Compound & Space group & System & Theory & Remark & Result & experiment \\
\hline
ReW$_{3}$S$_{2}$Se$_{6}$ & Pm & - & rVV10 & doubtful: the cell's symmetry or starting geometry may have kept it from a lower structure & average DOS within approximately ±0.4 eV of the Fermi level 0.212 states/eV per atom & - \\
Ba2InTe4 & P21/m & La substituting for Ba (11-fold site), 1 in 8 & TASK & doubtful & average DOS within approximately ±0.4 eV of the Fermi level 0.116 states/eV per atom & - \\
monoclinic Ca-In compound Ca$_{5}$In$_{2}$ & C2/c & V$_{\mathrm{In}}^{0}$ defect, indium-rich, 28 atoms/cell & PET-OMat-S (machine-learned potential) & - & defect formation enthalpy ΔH$_{f}$ 2.02 eV & - \\
trigonal Mo$_{3}$S$_{3}$Se$_{2}$Te & P3m1 & - & PBEsol+DMFT & - & maximum PM-phase persistent d-shell moment 0.014 Bohr magnetons; largest unscreened (instantaneous) d-shell local moment 1.755 Bohr magnetons & - \\
Ba4SSe3 & R-3m & (11-20) surface, 9.2 Å film & r2SCAN+D4 & - & γ$_{surf}$ 0.71 J/m² & - \\
orthorhombic FrTl$_{2}$F$_{7}$ (francium thallium fluoride) & Cmmm & - & DFT-HSE06 & - & calculated widest DOS gap near the Fermi level E$_{F}$ 3.765 eV; calculated ε(lowest unoccupied) − ε(highest occupied) 3.765 eV & - \\
Ta3NbIr2Al6 & P3m1 & - & DFT-r2SCAN & - & E$_{form}$ -0.68 eV per atom & - \\
tetragonal ordered TiIn$_{0.5}$Ga$_{0.5}$(110) surface & P4/mmm & film thickness 8.1 Å & DFT-r2SCAN & - & average DOS within approximately ±0.2 eV of the Fermi level 0.991 states/eV per atom & - \\
tetragonal Sc-Fe-Ga-Al compound ScFe$_{4}$Ga$_{4}$Al$_{4}$ & I4/mmm & - & DFT-r2SCAN & doubtful & elastic stiffness constant C$_{44}$ 68.35 GPa; Poisson's ratio (Hill) 0.200 & - \\
orthorhombic YNiO$_{3}$(100) surface & - & film thickness 11.0 Å & DFT-r2SCAN & - & calculated bandgap energy 0.00 eV & - \\
Sr-Au-Bi compound Sr$_{2}$Au$_{2}$Bi & - & thin (110)-oriented layer, around 14 Å in thickness, indices relative to the ordered structure's axes & DFT-r2SCAN & - & calculated bandgap energy 0.00 eV & - \\
tetragonal Mn-Fe-Ni compound Mn$_{3}$FeNi$_{2}$ & P4/mmm & - & DFT-r2SCAN & doubtful: it relaxed to a cell whose proportions differ from the given one's by over 8% & lowest optical-branch frequency at the BZ center (negative for an imaginary mode) 143.3 cm⁻¹ & - \\
tetragonal Y-Au-Al-Ga compound Y$_{6}$Au$_{4}$AlGa & I4/mmm & - & DFT-PBEsol & - & volume per atom 22.4 Å³/atom & - \\
CoGa2Al6 & Immm & (001) surface, 6.2 Å film & r2SCAN+rVV10 & - & average DOS within approximately ±0.2 eV of the Fermi level 0.343 states/eV per atom & - \\
triclinic Pd$_{5}$S$_{2}$ (palladium sulfide) & P$\bar{1}$ & Cu$_{\mathrm{Pd}}$ defect (10-fold site), 1/20 substitution & vdW-DF3-opt1 & doubtful: the average over energy may be far from the value at the Fermi level itself, and can even change the other way & average DOS within approximately ±0.4 eV of the Fermi level 0.593 states/eV per atom & - \\
tetragonal Cr-Al compound Cr$_{3}$Al$_{4}$ & I4/mmm & V$_{\mathrm{Cr}}^{0}$ defect (8-fold site), chromium-rich, 35 atoms/cell & rMS-RPBEl & doubtful: it includes the strain energy of another functional's geometry & defect formation enthalpy ΔH$_{f}$ 1.24 eV & - \\
Fe4Co3 & I4/mmm & (100) surface, 7.0 Å film & EAM (force field) & - & γ$_{surf}$ 1.94 J/m² & - \\
cubic ordered Ta$_{0.5}$Nb$_{0.5}$ & Fd$\bar{3}$m & Hf$_{\mathrm{Nb}}$ defect, 1/16 substitution & DFT-PBEsol & - & energy of substitution 0.27 eV & - \\
tetragonal BaZrN$_{2}$ (barium zirconium nitride) & P4/nmm & (100) slab, film thickness 10.3 Å & HSE12s & - & calculated bandgap energy 1.98 eV & bulk BaZrN2 (P4/nmm): band gap 1.97 eV (polycrystal, optical absorption edge) \\
Ni7Au2 & P-31m & neutral Ni vacancy (next to 6 Au and 6 Ni), 27-atom cell & DFT-HSE06 & - & average DOS within approximately ±0.4 eV of the Fermi level 0.305 states/eV per atom; electron spin polarization in an energy window around E$_{F}$ -38.44 %; total spin magnetic moment of the cell 17.34 Bohr magnetons; largest local spin magnetic moment μ$_{spin}$ 1.020 Bohr magnetons & - \\
cubic PtGaGe (platinum gallium germanide) & F$\bar{4}$3m & (110) slab, film thickness 10.5 Å & DFT (LDA) & - & electron work function 5.03 eV & - \\
rhombohedral Sc$_{2}$SbTe(11$\bar{2}$0) surface & R$\bar{3}$m & film thickness 4.1 Å & DFT-r2SCAN & - & average DOS within approximately ±0.2 eV of the Fermi level 0.853 states/eV per atom & - \\
tetragonal Ba$_{2}$HfO$_{4}$ (barium hafnium oxide) & I4/mmm & - & r2SCAN+D3(BJ) & - & E$_{form}$ -3.47 eV per atom & - \\
trigonal Mg-Pd-In compound Mg$_{2}$Pd$_{4}$In$_{3}$(11$\bar{2}$0) surface & P$\bar{3}$m1 & film thickness 4.5 Å & DFT-r2SCAN & - & mean nearest-neighbor separation 2.709 Å; z$_{max}$ − z$_{min}$ of the slab's atomic positions 2.813 Å; minimum distance between any two atoms 2.671 Å & - \\